Calculated properties

[HSE] Al2CaGe2O8 (P-3): calculated min. direct gap = 5.78 eV
[r²SCAN] tetragonal SiS2 (I-42d): lattice contribution to the thermal conductivity along a at 300 K (Boltzmann transport, r2SCAN functional) = 13.50 W m⁻¹ K⁻¹, κ_L along b at 300 K (r2SCAN, phonon BTE) = 13.50 W m⁻¹ K⁻¹, c-axis lattice thermal conductivity at 300 K from the Boltzmann transport equation with r2SCAN = 16.54 W m⁻¹ K⁻¹, phonon mean free path at which the normalized cumulative κ_L reaches 0.5 (BTE with r2SCAN, T = 300 K) = 45.6 nm, r2SCAN-BTE orientationally averaged lattice thermal conductivity at 300 K in the isotopically pure limit = 14.79 W m⁻¹ K⁻¹, four-phonon contribution to the total scattering rate of heat-carrying phonons at 300 K (BTE, r2SCAN) = 9.9 %
[r2SCANh] Lu3TaO7 (C2221): ΔE_f = -3.7 eV per atom
[HSE] Ga2O5Si (I4_1/amd): calculated bandgap = 5.6 eV
[HSE] LaP3O9 (C2221): V/N = 14 Å^3/atom; vs measured: volume 13.90 Å³/atom (diffraction)
[r2SCAN+rVV10] indium hafnium sulfide In2HfS3 (P2_1/m), (1 0 -2) surface: surface energy γ = 0.3 J/m2
[r²SCAN] intermetallic Li2Cu7Ga3 (I4/mmm): V/N = 12 Å^3/atom
[HSE] CdPSbSn (Cc): ΔE_f = -0.1 eV per atom
[r²SCAN] silver zinc gallium selenide AgZnGaSe3 (C222_1): ρ_calc = 5.51 g/cm³, energy relative to competing phases = 13 meV/atom, energy of cohesion = 3.09 eV per atom
[r²SCAN] thulium tantalum silicide TmTaSi (P4/nmm) (remark: 4f moments left out): maximum on-site magnetic moment = 0.18 Bohr magnetons, volume magnetization μ_0M = 0.12 T, magnitude of the spin polarisation of the Fermi-level density of states = 25 %
[r²SCAN] Er2Si2O7 (C2/m) (remark: 4f moments left out): net magnetization = 0.0 μB/atom
[ensemble Monte Carlo (on r2SCAN's valleys corrected by HSE06)] silver zinc gallium sulfide AgZnGaS3 (Cm): electron ⟨v⟩ over the first 50 nm travelled at F = 20 kV/cm = 0.77 10⁷ cm/s, electron drift velocity v_d at E = 20 kV/cm = 0.941 10⁷ cm/s
[r2SCAN+rVV10, with independent particles] Pb3(BO3)2 (C2/m), gap: own: largest principal refractive index in the long-wavelength limit = 2.25, Wemple–DiDomenico oscillator energy = 6.2 eV
[r2SCAN+rVV10] Ta3W2 (I4/mmm), (112) surface: E_vac − E_F = 4.4 eV
[r²SCAN] Pm3Er (P63/mmc), (0001) surface: surface energy γ = 1.0 J/m2
[Boltzmann equation in the hybrid HSE06] copper indium tin sulfide CuInSnS4 (Imma), temperature: 300: average lattice thermal conductivity at 300 K (HSE06) = 2.55 W m⁻¹ K⁻¹, smallest eigenvalue of κ_lat (HSE06, phonon BTE, T = 300 K) = 2.04 W m⁻¹ K⁻¹, ratio of largest to smallest principal lattice thermal conductivity at 300 K from the phonon Boltzmann equation at the HSE06 level = 1.47, average frequency-normalised phonon broadening at 300 K at the HSE06 level = 3.7 %, off-diagonal share of the lattice thermal conductivity at 300 K in an HSE06 BTE calculation = 9.70 %
[r²SCAN] intermetallic TaNiAl(2 1 3) surface (Amm2): surface energy γ = 2.5 J/m2
[r2SCAN+rVV10] TaRhGa (P-62m): ΔE_f = -0.6 eV per atom
[r2SCAN+rVV10] magnesium cadmium zinc telluride MgCd2ZnTe4 (I-4): lattice contribution to the thermal conductivity along a at 300 K (Boltzmann transport, r2SCAN functional) = 4.82 W m⁻¹ K⁻¹, κ_L along b at 300 K (r2SCAN, phonon BTE) = 4.82 W m⁻¹ K⁻¹, c-axis lattice thermal conductivity at 300 K from the Boltzmann transport equation with r2SCAN = 4.36 W m⁻¹ K⁻¹, phonon mean free path at which the normalized cumulative κ_L reaches 0.5 (BTE with r2SCAN, T = 300 K) = 196.7 nm, r2SCAN-BTE orientationally averaged lattice thermal conductivity at 300 K in the isotopically pure limit = 4.73 W m⁻¹ K⁻¹, four-phonon contribution to the total scattering rate of heat-carrying phonons at 300 K (BTE, r2SCAN) = 21.2 %
[r²SCAN] indium hafnium oxide In3HfO6 (R-3): Fermi-surface variation of the superconducting energy gap Δ calculated with r2SCAN = 16 %, clean-limit coherence length (r2SCAN) = 66 nm, clean-limit London penetration depth (r2SCAN) = 113 nm, λ⟨ω²⟩ (r2SCAN) = 640 meV², Allen–Dynes logarithmic average frequency = 22.9 meV
[Boltzmann equation in r2SCAN, with Nd's mass set to 40] calcium neodymium niobium oxide Ca2NdNbO6 (Pc), temperature: 300, mass of: Nd, mass: 40.0: average lattice thermal conductivity at 300 K (BTE, r2SCAN) with the atomic mass of one element changed = 2.10 W m⁻¹ K⁻¹, r2SCAN Boltzmann-transport lattice thermal conductivity κ_l along the best-conducting direction at 300 K after mass substitution on one element = 2.17 W m⁻¹ K⁻¹, lattice thermal conductivity along the least conductive direction at 300 K (BTE, r2SCAN, one element's atomic mass modified) = 1.99 W m⁻¹ K⁻¹, κ_L,max/κ_L,min at 300 K (r²SCAN, BTE, mass of one element modified) = 1.09, orientationally averaged lattice thermal conductivity κ_l at 300 K with monoisotopic elements and mass substitution on one species (Peierls–Boltzmann equation, r2SCAN) = 2.10 W m⁻¹ K⁻¹, mean relative phonon linewidth at 300 K (BTE, r2SCAN, one element's mass changed) = 4.97 %
[r2SCAN+U] Cu6GeO8 (R-3m): maximum on-site magnetic moment = 0.61 Bohr magnetons, volume magnetization μ_0M = 0.00 T, E(lowest non-FM order) − E(FM) = -54 meV per magnetic atom
[HSE] BaZn2O3 (Cmc21): calculated min. direct gap = 3.59 eV
[r²SCAN] Zn3TeS2 (Cc), (010) surface: surface energy γ = 0.4 J/m2
[a fit to the RPA's screening (on r2SCAN's bands)] silver cadmium aluminum sulfide AgCd2AlS4 (I-42m): range-separation parameter μ = 1.25 Å⁻¹
[HSE] Hg4ZnTe5 (R3m): calculated min. direct gap = 0.23 eV
[r2SCAN+rVV10] intermetallic Ba2NiGa (Amm2): bulk modulus B = 26 GPa
[r²SCAN] intermetallic LuMn6Sn6 (P6/mmm): calculated bandgap = 0.0 eV
[HSE06+D3] K4CdAs2 (R-3m): calculated min. direct gap = 1.48 eV, calculated electronic band gap E_g with SOC included = 1.36 eV, ρ_calc = 2.76 g/cm³, energy relative to competing phases = 19 meV/atom
[BSE on r2SCAN] GaMg2N4P (Pmn2_1): phosphorus K-edge XANES linear dichroic signal = 0.33 Mb, redshift of the first phosphorus K-edge peak from the conduction band onset by the Bethe-Salpeter equation = -0.7 eV
[Boltzmann equation in r2SCAN] Sc3InS6 (I41/amd), temperature: 300, grain: 50: average κ_L at 300 K (BTE, r2SCAN) = 6.11 W m⁻¹ K⁻¹, minimum principal component of κ_ph(300 K) from the BTE at the r²SCAN level = 5.67 W m⁻¹ K⁻¹, κ_L,max/κ_L,min at 300 K (r2SCAN, BTE) = 1.12, average phonon linewidth-to-frequency ratio at 300 K from the Boltzmann transport equation with r2SCAN = 1.14 %, r2SCAN BTE coherent share of κ_lat at 300 K = 5.74 %, average lattice thermal conductivity at 300 K for a grain size of 50 nm (r2SCAN) = 2.3 W m⁻¹ K⁻¹
[HSE] MgScAlO4 (Imma): static dielectric constant κ = 11